We ran LAK on a Fe$_\text{Ti}$ center (site 1 of 2) in ordered Ba$_{0.5}$Sr$_{0.5}$TiO$_3$ in Cm (substitution level 1/6) and found that its total spin magnetic moment of the cell is 4 μ_B and its maximum site-projected spin moment is 3.476 μ_B.
When the (10$\bar{1}$0) surface plane of LiGaGe-type lithium zinc antimonide (3.9 Å thick film) is calculated with PET-MAD-S 1.6+D3(BJ) (machine-learned potential), the surface energy γ is 1.01 J m-2.
When a Zr$_\text{Hf}$ center in tetratantalum hafnium pentacarbide in R$\bar{3}$m (substitution level 1/4) is calculated with r2SCAN, the near-Fermi-level density of states (DOS, window half-width ≈ 0.4 eV) is 0.274 states/eV per atom.
We ran PET-MAD-S 1.6 (machine-learned potential) on Ge5Si3C4 in Pm and found that its shear modulus (VRH average) is 85.73 GPa and its E$_{VRH}$ is 209.0 GPa.
When Li3InGa in R3m is calculated with RPBE, the heat of formation is -0.29 eV per atom.
We ran RPBE on an O$_\text{F}$ center in rutile manganese(II) fluoride in P4$_2$/mnm (substitution level 1/16) (remark: doubtful) and found that its total spin magnetic moment of the cell is 0.999 μ_B.
We ran LAK on a two-dimensional crystal of ordered GaTe$_{0.5}$Se$_{0.5}$ in P$\bar{3}$m1 (1-layer-thick film) (remark: doubtful) and found that its E$_{vac}$ − E$_{CBM}$ is 3.32 eV.
When the (11-20) surface of InAlZnO4 in R3m (6.6 Å film) is calculated with PBE+D3, the valence band maximum below the vacuum level is 6.29 eV.
When a slab model of the (001) surface of LiAg$_2$ (thickness ≈ 14 Å, indexed as {0001} in the underlying hexagonal cell) is calculated with PBEsol, the near-Fermi-level density of states (DOS, window half-width ≈ 0.2 eV) is 0.300 states/eV per atom.
When a neutral Al-on-Ga antisite in a sheet of GaAlTe2 (under -0.8% of biaxial strain in its plane, 36-atom cell) is calculated with optB88-vdW (remark: doubtful), the valence band maximum below the vacuum level is 5.51 eV.
We ran vdW-DF-cx on β-magnesium chloride (ε$_{biaxial}$ = +1%, strain plane (0001)) and found that its theoretical largest energy gap near the Fermi level is 5.263 eV and its theoretical HOMO-LUMO gap is 5.263 eV. In experiments on unstrained MgCl2 (R-3m), the band gap is 7.5 eV (estimated from Cl K X-ray emission and absorption spectra).
We ran r2SCAN on a (110) film of InSb (about 9 Å thick) and found that its valence band maximum below the vacuum level is 4.82 eV.
We ran PBE+D3 on a neutral Te-on-In antisite in HgInAlTe4 in I-4 (35-atom cell, from the pure elements) (remark: doubtful: it includes the strain energy of another functional's geometry) and found that its ΔE$_f$ is 2.34 eV.
When the (100) surface of Ni2GeSi in Pmn21 (10.2 Å film) is calculated with PET-OMat-S (machine-learned potential), the surface energy γ is 1.52 J m-2.
When a neutral Mn$_\text{Al}$ center in Heusler MnFe$_2$Al in Fm$\bar{3}$m (32-site supercell, all Δμ = 0 relative to the elemental phases) is calculated with PBE, the ΔE$_f$ is 1.51 eV.
When a sheet of Ge2AsP is calculated with PBE, the E$_{vac}$ − E$_{CBM}$ is 3.94 eV.
When the (11$\bar{2}$0) surface plane of ordered Zr$_{0.5}$Ti$_{0.5}$C in R$\bar{3}$m (6.4 Å thick film) is calculated with PET-OMAD-S (machine-learned potential), the surface energy γ is 3.37 J m-2.
We ran PET-MAD-S 1.6+D3(BJ) (machine-learned potential) on a sheet of InGaSSe in R3m (2 layers) and found that its cleavage energy is 0.32 J m-2.
When Bi$_2$InSbTe$_6$ in Pm is calculated with PET-OMAD-S+D3(BJ) (machine-learned potential), the mean atomic volume is 30.2 A^3/atom.
When the (1 1 0) surface plane of MnZnPd$_2$ in Pmmm (4.5 Å thick film) is calculated with RPBE, the magnetization M is 1.15 μ_B/atom.
We ran HSE06@PBE on Al$_4$GeO$_8$ in C2/m and found that its theoretical largest energy gap near the Fermi level is 5.510 eV and its theoretical HOMO-LUMO gap is 5.510 eV.
When the (0 0 1) surface plane of NaBiO$_2$ in C2/c (9.6 Å thick film) is calculated with HSE06, the E$_{vac}$ − E$_{CBM}$ is 2.37 eV.
When ordered Mo$_{0.5}$W$_{0.5}$Se$_3$ in P4cc is calculated with GFN1-xTB (tight binding) (remark: doubtful: the cell and its end members may not have kept one structure), the mixing enthalpy with respect to P4/ncc WSe$_3$ and P4/ncc MoSe$_3$ is -4.742 meV/atom.
We ran SevenNet-0 (machine-learned potential) on the (010) surface of NbVC in P21/m (7.5 Å film) and found that its surface energy γ is 2.69 J m-2.
When the (1 1 0) surface plane of TaTiC$_2$ in P4/mmm (11.0 Å thick film) is calculated with PBEsol, the near-Fermi-level density of states (DOS, window half-width ≈ 0.2 eV) is 0.314 states/eV per atom.
When ordered PtGe$_{0.5}$Si$_{0.5}$ in P2$_1$/m is calculated with optB88-vdW, the near-Fermi-level density of states (DOS, window half-width ≈ 0.2 eV) is 0.248 states/eV per atom.
We ran PET-MAD-S 1.6 (machine-learned potential) on ordered Sc$_{0.25}$In$_{0.25}$Al$_{0.25}$Ga$_{0.25}$N in Imma and found that its mean atomic volume is 10.3 A^3/atom.
We ran LDA on a Bi$_\text{Pb}$ center in PbZnS$_2$ in P6$_3$mc (substitution level 1/8) (remark: doubtful: it includes the strain energy of another functional's geometry) and found that its substitutional energy is 0.97 eV.
When the (0 1 0) surface plane of Ga$_2$AlNAs$_2$ in Imm2 (7.7 Å thick film) is calculated with MACE-MPA-0 (machine-learned potential), the surface energy γ is 0.42 J m-2.
When a N$_\text{O}$ center (2-fold site) in Ba$_2$LaCu$_2$TaO$_8$ in P4/mmm (substitution level 1/16) is calculated with PBE, the substitutional energy is 4.98 eV.
We ran PBE on the (11$\bar{2}$0) surface plane of AuAsTe$_2$ in P3m1 (7.0 Å thick film) and found that its valence band maximum below the vacuum level is 4.29 eV.
We ran LDA on cuprous oxide in Pn$\bar{3}$m and found that its K$_0$ is 148 GPa. Experimentally, it has a bulk modulus of 111.96 GPa (Cu2O type, adiabatic, Hill average from single-crystal elastic constants, ultrasonic pulse).